Calculated properties

Ti<sub>3</sub>Nb<sub>3</sub>Ta<sub>2</sub>C<sub>6</sub> (space group Pm, No. 6) was studied in PET-OMAD-S (machine-learned potential), where its shear modulus (Hill average) equals 126.7 GPa, its Young's modulus (Hill average) equals 322.4 GPa, its highest zone-centre vibration of the computed cell equals 742.6 cm⁻¹, its energy of mixing from Ti3TaC3 and Nb3TaC3 in the Cmcm structure equals -19.00 meV/atom, its Poisson's ratio (Hill average) equals 0.273 and its longitudinal speed of sound in a polycrystal equals 6.886 km/s.
Cr<sub>2</sub>Hf<sub>2</sub>C<sub>3</sub> (space group C2/m, No. 12) was studied in PET-OMat-S (machine-learned potential), where its volume equals 11.6 Å³/atom.
Ti substituting for Hf in HfSb2 (space group I4/mcm) (1 in 8) was studied in r²SCAN, where its lattice constant a equals 6.798 Å, its lattice constant c equals 6.136 Å, its mean distance from the doped site to its 10 nearest neighbours equals 2.988 Å and its change in volume per atom equals -1.071 %.
A (0001) film of Ti<sub>6</sub>Bi<sub>2</sub>N (around 14 Å in thickness, indices relative to the ordered structure's axes) was studied in MGGAC, where its work function equals 4.13 eV.
Pd<sub>5</sub>AuCu<sub>2</sub> (space group I4/mmm, No. 139) was studied in r2SCAN-L (remark: doubtful: it includes the strain energy of another functional's geometry), where its formation energy equals -0.06 eV/atom.
Experiment gives undoped YTaO4 (C2/c) an optical gap of 5.0 eV (single crystal, absorption edge from Tauc plots of polarized transmittance). Substitutional Cu on the Ta site in M-YTaO<sub>4</sub> (25% Cu doping) was studied in optB88-vdW, where its calculated widest gap near the Fermi level equals 2.926 eV.
Within HSE06, a neutral Zn vacancy (site 2 of 3) in Sr2Zn4Ga3Ge (space group C222) (30-atom cell) is found to have a density of states within about 0.4 eV of the Fermi level of 0.337 states/eV per atom.
Substitutional Zr on the Hf site in HfVCo<sub>4</sub> (space group F-43m, No. 216) (site fraction 1/4) was studied in PBEsol+DMFT, where its largest lasting moment of a d shell in the paramagnet equals 0.773 μB and its largest instantaneous moment of a d shell equals 2.108 μB.
EuNbO4 (space group C2/c) was studied in PBEsol, where its lattice constant a equals 7.080 Å, its lattice constant b equals 11.02 Å and its lattice constant c equals 5.099 Å.
Na substituting for Ti in ilmenite-type ZnTiO3 (space group R-3) (1 in 8) was studied in WC, where its net spin moment of the cell equals 3 μB and its largest spin moment on one atom equals 0.438 μB.
Substitutional Sc on the Ti site in Ba<sub>2</sub>SnTiO<sub>6</sub> (space group Fm-3m, No. 225) (site fraction 1/4) was studied in MS1 (remark: doubtful: it includes the strain energy of another functional's geometry), where its substitution energy equals 1.41 eV.
Within PBEsol, a neutral Te-site vacancy (4-fold site) in Cd<sub>2</sub>HgTe<sub>3</sub> (space group C2, No. 5) (24-site supercell, all Δμ = 0 relative to the elemental phases) is found to have a formation energy of 1.63 eV.